Calculated properties

r²SCAN predicts that LuCuSi (P-6m2) has a shear elastic modulus of 53 GPa and a Young's modulus of 133 GPa.
r²SCAN gives hexagonal Tc$_2$FeBe$_3$ (P6$_3$/mmc) (spin-restricted) a volume of 10.1 A^3/atom.
PBEsol+DMFT at 600 K with a fixed double counting, paramagnetic gives NiAs-type titanium monoantimonide a m*/m$_{band}$ (DMFT) of 1.3, a linear specific-heat coefficient γ (DMFT, per f.u.) of 6.6 mJ/(mol K²), a maximum root-mean-square z component of the instantaneous local moment in DMFT of 1.66 Bohr magnetons and a maximum persistent local moment μ$_{loc}$ (one Cartesian component, paramagnetic DMFT) of 0.3 Bohr magnetons.
r²SCAN predicts that orthorhombic Y$_6$NiCd$_2$ (Immm) has a ΔH$_f$ of -0.24 eV/atom.
In the lab, CdCO3 (R-3c) shows a bulk modulus of 97 GPa. PBE predicts that otavite (cadmium(II) carbonate) has a compression modulus of 89 GPa.
PBE gives orthorhombic MnZn$_3$ (C222) a total magnetic moment per atom of 0.00 μB/atom.
When CsCuNpS3 (Cmcm) is measured, the volume is 25.55 Å³/atom (100 K, diffraction). r²SCAN predicts that orthorhombic CsCuNpS$_3$ (Cmcm) has a volume of 26.6 A^3/atom.
r²SCAN predicts that hexagonal TmPtIn (P$\bar{6}$2m) has a volume of 21.0 A^3/atom.
r²SCAN predicts that tetragonal CsNa$_4$AuSn$_4$ (I$\bar{4}$) has a calculated VBM–CBM gap of 0.76 eV.
HSE06 predicts that NaDyTi2O6 (Imm2) (remark: 4f levels left out) has a calculated direct gap E$_g$^dir of 3.98 eV.
r²SCAN predicts that tetragonal Ca$_4$LaC$_2$ (I4/mmm) has a total magnetic moment per atom of 0.13 μB/atom.
HSE06 gives orthorhombic potassium metaphosphate (Pnma) a calculated direct gap E$_g$^dir of 6.80 eV.
PBE gives Fe4O3(PO4)2 (P-1) a maximum on-site magnetic moment of 3.47 Bohr magnetons, a volume magnetization μ$_{0M}$ of 0.00 T and a lowest energy among non-FM spin configurations, referenced to FM of -458 meV per magnetic atom.
r2SCAN+rVV10 predicts that hexagonal NaBC (P$\bar{6}$m2) has a ρ of 2.69 g/cm3, a ΔE vs. competing phases of 14 meV atom⁻¹ and an energy of cohesion of 5.17 eV/atom.
HSE06 predicts that tetragonal AgIn$_2$PSe$_2$ (I$\bar{4}$m2) has a calculated direct gap E$_g$^dir of 0.83 eV.
r²SCAN predicts that La2MgCu2 (P4/mbm) has a shear elastic modulus of 16 GPa and a Young's modulus of 44 GPa.